Computed values

DFT (r2SCAN) gives Nb3Te (Pm-3n) an incompressibility of 179 GPa.
PET-MAD-S 1.6 (machine-learned potential) gives Ag2SiSeTe2 (No. 36) a G_Hill of 9.95 GPa, a Young's modulus (Voigt–Reuss–Hill average) of 27.52 GPa, a Poisson's ratio (Voigt–Reuss–Hill average) of 0.383, a polycrystalline P-wave velocity of 3.044 km s⁻¹, a transverse sound velocity vt of the polycrystalline aggregate of 1.327 km s⁻¹ and a θD^el of 146.4 K.
r2SCAN+SOC gives YRuIr (No. 74) (+3% (001) biaxial strain, out-of-plane dimension fixed) a density of states within about 0.2 eV of the Fermi energy of 0.997 states/eV per atom, an elastic strain energy of 38.77 meV/atom and a mean biaxial stress (tension positive) of 10.85 GPa.
DFT (r2SCAN) gives SrPbSe2 (No. 12) (lattice parameters set to SrSnSe2 values) a theoretical band gap of 1.2 eV.
DFT (PBEsol) gives NaScCuAgCl6 (R3) a static εr of 9.
r2SCAN+D3(BJ) gives TaWCSe2 (No. 156) a volume per atom of 17 A^3/atom.
DFT (PBEsol) gives AuSn2 (No. 166) (strained +2.25% in shear between [11-20] and [0001]) a lowest optical-branch frequency at the BZ center (negative for an imaginary mode) of 98.30 cm^-1.
SOGGA11 predicts that ScSbSe (No. 139) (remark: doubtful: the k-mesh, or the interpolation on it, may be too coarse) has a density of states within about 0.2 eV of the Fermi energy of 0.083 states/eV per atom.
hybrid DFT (HSE06) predicts that zircon-type LuVO4 (I41/amd) has a theoretical direct band gap of 4.589 eV. When LuVO4 (I41/amd) is measured, the band gap is 3.76 eV (optical absorption).
AM05 gives CaCdZn3Se5 (No. 44) a volume per atom of 26 A^3/atom.
hybrid DFT (HSE06) predicts that KNaPb2Br6 (No. 146) has a theoretical band gap of 3.5 eV.
DFT (PBEsol) gives Mg2BeSTe2 (No. 44) a formation enthalpy of -0.8 eV/atom.
DFT (PBEsol) predicts that YInO3 (No. 62) (+3% (001) biaxial strain, out-of-plane dimension fixed) (remark: without LO-TO splitting) has a highest-frequency Γ mode without LO–TO splitting of 563 cm^-1. In the lab, unstrained YInO3 (P63cm) shows a highest zone-centre phonon of 611 cm⁻¹ (powder, 295 K, Raman).
DFT (PBEsol) predicts that Zn4S2SeTe (No. 121) (remark: doubtful) has a static εr of 10.
DFT (LDA) predicts that Ni2B (No. 140) has a volume per atom of 8 A^3/atom. In the lab, Ni2B (I4/mcm) shows a volume of 8.82 Å³/atom (diffraction).
MACE-MPA-0+D3(BJ) (machine-learned potential) gives Cs2SrMg2S4 (No. 12) (-1.6% (001) biaxial strain) a volume per atom of 28 A^3/atom.
SCAN gives CaCdAg4S4 (No. 12) a me* of 0.08 m_e.
HISS gives CePdAs (P63/mmc) a theoretical band gap of 0.0 eV.
HISS gives ordered Sn0.25Ge0.75Se (No. 156) a theoretical direct band gap of 1.365 eV.
r2SCAN+D3(BJ)-ATM gives MgHf2Ir3 (P4/mmm) a density of states within about 0.2 eV of the Fermi energy of 0.394 states/eV per atom.
hybrid DFT (HSE06) predicts that MnAl (No. 221) (-1.6% (110) biaxial strain) has a density of states within about 0.2 eV of the Fermi energy of 0.313 states/eV per atom, a spin polarisation near the Fermi level of -53.15 %, a largest atomic spin magnetic moment of 3.864 μ_B and a mean biaxial stress (tension positive) of -4.196 GPa. When unstrained MnAl (τ, P4/mmm) is measured, the ordered moment is 1.94 μB (for Mn).
hybrid DFT (HSE06) gives Ga3AlB3N7 (No. 160) (at a pressure of 8 GPa) a theoretical band gap of 4.0 eV.
DFT (r2SCAN) gives cubic spinel ZnIn2O4 a formation enthalpy of -1.8 eV/atom.
DFT (r2SCAN) gives CaY2Au3 (P4/mmm) a formation enthalpy of -0.9 eV/atom.
PET-MAD-S 1.6 (machine-learned potential) gives wurtzite BeO (P63mc) (-1% biaxial strain in the (10-10) plane) a volume per atom of 7 A^3/atom. As measured, unstrained BeO (P63mc) has a volume of 6.90 Å³/atom (diffraction).
BEEF-vdW gives Hf3ZrN (No. 221) a density of states within about 0.2 eV of the Fermi energy of 0.887 states/eV per atom.
DFT (PBEsol) predicts that Ta3Nb3As3Sb2P (No. 5) has a volume per atom of 18 A^3/atom.
hybrid DFT (HSE06) gives ordered SnS0.25Se0.75 (No. 166) (-3.6% [1-100] uniaxial strain) a theoretical band gap of 0.0 eV. As measured, unstrained SnS0.25Se0.75 (alloy, Pnma) has a band gap of 0.99 eV (77 K).
hybrid DFT (HSE06) gives Mg8SeSTe6 (No. 6) a lowest optical-branch frequency at the BZ center (negative for an imaginary mode) of 43.35 cm^-1.
DFT (r2SCAN) predicts that RuPdNi2Si8 (No. 123) has a phonon resistivity ρph perpendicular to c at T = 300 K of 15.33 μΩ-cm, a phonon-induced electrical resistivity in the c direction at 300 K of 20.96 μΩ-cm, an electron-phonon coupling parameter of 0.316 and an electronic MFP λe (T = 300 K) of 12.98 nm.
PET-OMat-S (machine-learned potential) gives AlBP2 (No. 31) (+1.5% [100] uniaxial strain) an orientation-averaged phonon thermal conductivity at 300 K of 51.64 W/m·K and an average lattice thermal conductivity of the isotopically pure crystal at 300 K of 52.26 W/m·K.
HSEsol predicts that MgCu4Sn (F-43m) (remark: without LO-TO splitting) has a highest-frequency Γ mode without LO–TO splitting of 311 cm^-1.